Computed values

compound; space group; case; method; remark; result; experimental value
Nb3As; Pm-3n; +1.12% shear strain between [001] and [110]; r2SCAN; doubtful; density of states within about 0.2 eV of the Fermi level 0.409 states/eV per atom; -
tetragonal TiLi; #129; -; PBEsol; -; "density of states within about 0.2 eV of the Fermi level 0.882 states/eV per atom; Drude plasma energy (mean over directions) 3.910 eV; Drude plasma energy (in the basal plane) 3.873 eV; Drude plasma energy (along c) 3.985 eV; resistivity times mean free path, ρλ (mean over directions) 11.80 10⁻¹⁶ Ω m²; resistivity times mean free path, ρλ (in the basal plane) 12.69 10⁻¹⁶ Ω m²"; -
rock-salt chromium nitride; -; -; PBE; not the ground state; "density of states within about 0.2 eV of the Fermi level 0.813 states/eV per atom; mean Fermi velocity 2.233 10⁵ m/s; spin polarisation near the Fermi level 78.44 %; largest spin moment on one atom 2.957 μB"; ordered moment 2.4 μB (for Cr, in the orthorhombic phase below the Néel point, by neutron diffraction)
orthorhombic Pd2GeSi; #21; -; LDA; -; "density of states within about 0.2 eV of the Fermi level 0.383 states/eV per atom; mean Fermi velocity 5.457 10⁵ m/s"; -
tetragonal Sr2TiRuO6; #87; -; PBEsol; -; density of states within about 0.2 eV of the Fermi level 0.548 states/eV per atom; -
tetragonal Co2GaAl; #123; +1.6% (100) biaxial strain, out-of-plane dimension fixed; optB88-vdW; -; "density of states within about 0.2 eV of the Fermi level 0.577 states/eV per atom; mean Fermi velocity 2.428 10⁵ m/s; energy relative to the unstrained cell 6.951 meV/atom; mean in-plane stress, positive in tension 5.696 GPa"; -
monoclinic titanium monoxide; -; -3% (001) biaxial strain, out-of-plane dimension fixed; PBEsol+U; doubtful: the average over energy may be far from the value at the Fermi level itself, and can even change the other way; density of states within about 0.2 eV of the Fermi level 0.291 states/eV per atom; -
TiPtIr2Si4; Pm; -3% uniaxial strain along [001]; PBEsol; -; "density of states within about 0.2 eV of the Fermi level 0.422 states/eV per atom; energy relative to the unstrained cell 6.801 meV/atom; uniaxial stress, positive in tension -4.816 GPa"; -
rhombohedral VNbCSi; #160; keeping the TaNbCSi lattice; LAK; -; "density of states within about 0.2 eV of the Fermi level 0.842 states/eV per atom; mean Fermi velocity 3.650 10⁵ m/s"; -
cubic Ti3AlB; #221; under uniaxial strain of -1.2% in the [110] direction; MS2; -; density of states within about 0.2 eV of the Fermi level 0.567 states/eV per atom; -
monoclinic HfTiSi2; #11; -; LDA; -; density of states within about 0.2 eV of the Fermi level 0.269 states/eV per atom; -
tetragonal BaIn4Ge3; #123; -; PBE; -; density of states within about 0.2 eV of the Fermi level 0.497 states/eV per atom; -